In the lab, unstrained InI3 (monoclinic, P21/c) shows a density of 4.69 g/cm³ (298 K). r2SCAN+D3(BJ) predicts that InI3 (No. 14) (ε_biax = -3% in the (001) plane) has a unit cell dimension a of 9.573 Å, a b lattice parameter of 5.938 Å, a lattice parameter c of 12.59 Å, a D_calc of 4.818 g/cm^3, a mean distance to the closest neighbouring atom of 2.716 Å and a shortest center-to-vertex distance in the In coordination polyhedron of 2.668 Å.

DFT-PBE gives SnBi (No. 119) (ε_biax = +3.6% in the (100) plane) a V/N of 32 Å3/atom.

AM05+U predicts that ordered Zr0.5Ti0.5O2 (No. 65) (sheared by +1.5% between the [100] and [010] axes) has a strain energy of 0.343 meV atom⁻¹ and a shear stress τ of 0.632 GPa.

DFT-PBEsol gives InGaS3 (No. 161) (ε_biax = +1.5% in the (0001) plane) a lowest optical phonon frequency at Γ (imaginary shown as negative) of 64.12 cm-1.

When unstrained Ti4AlN3 (P63/mmc) is measured, the volume is 11.33 Å³/atom (diffraction). PET-MAD-S 1.6 (machine-learned potential) predicts that Ti4AlN3 (No. 194) (ε_biax = +2% in the (0001) plane) has a V/N of 12 Å3/atom.

rev-vdW-DF2 gives ordered Sn0.25Si1.75C (No. 156) a N(E) within ~0.4 eV of EF of 0.212 states/eV per atom.

DFT-r2SCAN predicts that BaCuTeF (No. 129) (remark: doubtful: it includes the strain energy of another functional's geometry) has a formation energy from the elements of -2.1 eV atom⁻¹.

Experimentally, KNiF3 (Pm-3m) has a shear modulus of 45.6 GPa (cubic perovskite, 298 K, Hill average of measured single-crystal elastic constants, ultrasonic pulse), a Poisson's ratio of 0.273 (cubic perovskite, 298 K, Hill average of measured single-crystal elastic constants, ultrasonic pulse), a longitudinal speed of sound of 6.049 km/s (cubic perovskite, 298 K, isotropic Hill average of measured single-crystal elastic constants, ultrasonic pulse), a transverse speed of sound of 3.382 km/s (cubic perovskite, 298 K, isotropic Hill average of measured single-crystal elastic constants, ultrasonic pulse) and a Debye temperature of 478 K (perovskite, 298 K, from elastic constants, Hill average of measured single-crystal constants, ultrasonic pulse). SevenNet-0 (machine-learned potential) gives perovskite KNiF3 a modulus of rigidity (Hill average) of 33.16 GPa, a VRH-averaged elastic modulus E of 85.87 GPa, an isotropic Poisson ratio (VRH) of 0.295, a longitudinal sound speed in the polycrystalline material of 5.473 km/s, a S-wave velocity of the polycrystalline material of 2.952 km/s and an elastic Debye temperature θD of 411.9 K.

PBE+D3 predicts that CuPt-type In0.5Ga0.5As has an energy relative to the Cm phase of 12.65 meV atom⁻¹.

RPBE gives GeBiSbTe4 (No. 12) (ε_biax = -2.4% in the (001) plane) (remark: doubtful: the average over energy may be far from the value at the Fermi level itself, and can even change the other way) a N(E) within ~0.4 eV of EF of 0.444 states/eV per atom.

As measured, NbP (I41md) has a C11 of 350 GPa (tetragonal non-centrosymmetric, single crystal, 77 K, ultrasound pulse-echo) and a C33 of 280 GPa (tetragonal, 1.8 K, ultrasound pulse-echo with density). SevenNet-l3i5 (machine-learned potential) predicts that NbP (No. 109) has a modulus of rigidity (Hill average) of 100.5 GPa, a VRH-averaged elastic modulus E of 257.0 GPa, a c11 of 325.9 GPa, a c12 of 173.2 GPa, a c13 of 128.8 GPa and a c33 of 253.0 GPa.

MACE-MPA-0 (machine-learned potential) gives GdCo4B4 (No. 137) (+2.4% strain applied along the [110] axis) a V/N of 10 Å3/atom.

EAM (force field) predicts that Fe7Co (No. 229) (ε_biax = +2% in the (001) plane) has a V/N of 12 Å3/atom.

DFT-PBE predicts that Sc2InN3 (No. 71) (-2.4% strain applied along the [100] axis) has a harmonic average of the effective mass of holes over crystal directions of 0.582 m₀, a strain energy of 7.542 meV atom⁻¹ and a uniaxial normal stress (compression negative) of -8.541 GPa.

Experimentally, BN (cubic, F-43m) has a bulk modulus of 401 GPa (polycrystal, 298 K). GFN1-xTB (tight binding) predicts that BN (No. 187) (P-6m2 starting geometry) has a B0 of 125 GPa.

DFT (LDA) predicts that NiCoSi (F-43m) has a V/N of 12 Å3/atom.

DFT-PBE gives Cu2Sc3GaO8 (No. 166) (ε_biax = -1.5% in the (11-20) plane) a maximum local spin moment of 0.594 μ_B, a strain energy of 3.093 meV atom⁻¹ and a mean in-plane stress (negative in compression) of -2.927 GPa.

DFT-r2SCAN gives Zr2InSi (No. 194) a D_calc of 6.029 g/cm^3, a mean distance to the closest neighbouring atom of 2.745 Å, a unit cell dimension a of 3.688 Å, a lattice parameter c of 15.21 Å and an average Si-site bond length (6 nearest neighbors) of 2.622 Å.

Experimentally, unstrained SiC (3C (zinc blende), F-43m) has a highest zone-centre phonon of 797.5 cm⁻¹ (292 K, FTIR reflectance). Tersoff (force field) gives 3C-SiC (No. 216) (+1% strain applied along the [001] axis) (remark: without LO-TO splitting) an ω_max(Γ) of 990 cm-1.

vdW-DF gives AgScO2 (No. 141) (remark: without LO-TO splitting) an ω_max(Γ) of 440 cm-1.

In the lab, unstrained ScN (Fm-3m) shows a volume of 11.39 Å³/atom (diffraction). DFT-PBE gives ScN (No. 194) (ε_biax = -1.5% in the (0001) plane) a V/N of 13 Å3/atom.

DFT-PBE predicts that LaFe2NiIn6 (No. 59) has a V/N of 21 Å3/atom.

revPBE gives SrAg2Zn2 (No. 139) (remark: doubtful: it relaxed to a cell whose proportions differ from the given one's by over 8%; without LO-TO splitting) an ω_max(Γ) of 195 cm-1.

In experiments on CdZn3Se4 (alloy, F-43m), the band gap is 2.46 eV (film, 15 K, photoluminescence). HSE06@PBE predicts that CdZn3Se4 (Cm) (at 12 GPa) has a theoretical minimum direct energy gap of 2.381 eV.

DFT-PBEsol predicts that KScZr2O6 (No. 38) has a formation energy from the elements of -3.1 eV atom⁻¹.

DFT-PBEsol predicts that Ag2PdH4 (No. 139) has a formation energy from the elements of 0.1 eV atom⁻¹.

DFT-PBE gives Ba2LaNbS6 (No. 12) (ε_biax = +0.8% in the (001) plane) an electron effective mass m* of 0.50 m₀.

DFT-PBE predicts that TiGa3N4 (No. 221) has a D_calc of 6.524 g/cm^3, a mean distance to the closest neighbouring atom of 2.152 Å, a unit cell dimension a of 4.303 Å and an average Ti-site bond length (6 nearest neighbors) of 2.152 Å.

PET-OMat-S (machine-learned potential) gives NiFe7B4 (No. 35) a B0 of 231 GPa.

PBE0@PBE predicts that SnGeSi2O8 (No. 71) (-2% strain applied along the [100] axis) has a theoretical bandgap of 5.4 eV.

r2SCAN+D3(BJ) gives ordered MoS0.5Se1.5 (No. 164) (under biaxial strain of +1.5% in the (0001) plane, other dimensions fixed) a theoretical minimum direct energy gap of 1.330 eV.

DFT-PBE gives PbFCl-type BaFCl (+1% strain applied along the [110] axis) a harmonic average of the effective mass of holes over crystal directions of 1.695 m₀, a strain energy of 0.322 meV atom⁻¹ and a uniaxial normal stress (compression negative) of 0.449 GPa.